In the lab, KZnF3 (Pm-3m) shows a volume of 13.29 Å³/atom (diffraction). Within r²SCAN, cubic perovskite KZnF3 is found to have a volume of 13.3 Å³ per atom.
Within PET-OMat-S (machine-learned potential), CoPd2Ni3As3 (Amm2, no. 38) is found to have a volume of 13.4 Å³ per atom.
ordered Zn0.25Cd0.5Hg0.25S (P-42m, no. 111) was studied in r²SCAN, where its volume equals 23.9 Å³ per atom.
As measured, unstrained GaN (P63mc) has a volume of 11.52 Å³/atom (diffraction). Within GFN1-xTB (tight binding), zinc blende GaN (+1% biaxial strain parallel to (110)) is found to have a volume of 13.1 Å³ per atom.
Mg2RhIn3 (R-3m, no. 166) was studied in LDA, where its volume equals 20.3 Å³ per atom.
ordered AlP0.75As0.25 (P-4m2, no. 115) was studied in rSCAN, where its volume equals 21.1 Å³ per atom.
Within GGA-PBEsol, Ti2PtPdGa2 (P-6m2, no. 187) (external pressure of 12 GPa) is found to have a volume of 13.9 Å³ per atom.
Sr5MgSe6 (C2/m) was studied in r²SCAN, where its volume equals 29.2 Å³ per atom.
Within PET-OMat-S (machine-learned potential), CoIrGe2Si2 (R-3m) is found to have a volume of 15.3 Å³ per atom.
As measured, CsO4Br (I41/amd) has a volume of 20.42 Å³/atom (diffraction). Within r2SCAN-L, CsO4Br (F-43m, no. 216) is found to have a volume of 22.1 Å³ per atom.
Within optB88-vdW, Ag5Cu (P4/mmm) is found to have a volume of 16.7 Å³ per atom.
Ba2ScO3F (P4/nmm, no. 129) (ε_[001] = -1.6%, uniaxial) was studied in PET-OMat-S (machine-learned potential), where its volume equals 17.2 Å³ per atom.
Within GGA-PBEsol, YScIn2N4 (Pmm2, no. 25) (ε_[001] = -3%, uniaxial) is found to have a volume of 12.5 Å³ per atom.
Within r²SCAN, Nb2Pd (I4/mcm, no. 140) is found to have a volume of 17.4 Å³ per atom.
SnTeHBr (R3m, no. 160) was studied in HSE06+D3(BJ), where its volume equals 21.7 Å³ per atom.
Within GGA-PBEsol, TiNi2Si2 (P4/mbm) is found to have a volume of 12.0 Å³ per atom.
As measured, ZrO (Fm-3m) has a volume of 12.33 Å³/atom (diffraction). hexagonal ZrO was studied in optB88-vdW, where its volume equals 13.0 Å³ per atom.
α-BaZrP2O8 was studied in r²SCAN, where its volume equals 15.0 Å³ per atom.
Pt2B (Pnnm, no. 58) was studied in HSE12, where its volume equals 12.9 Å³ per atom.
N (Immm, no. 71) (external pressure of 3 GPa) was studied in vdW-DF3-opt1, where its volume equals 14.6 Å³ per atom.
Within r²SCAN, Ru2CuAl3 (P3m1, no. 156) is found to have a volume of 13.9 Å³ per atom.
Within SevenNet-l3i5+D3(BJ) (machine-learned potential), LiAuC2 (P-6m2, no. 187) is found to have a volume of 15.7 Å³ per atom.
ordered K1.5Rb0.5AgSb (Pm, no. 6) was studied in GGA-PBEsol, where its volume equals 34.0 Å³ per atom.
ScZrAl4 (F-43m) was studied in HSE06, where its volume equals 17.7 Å³ per atom.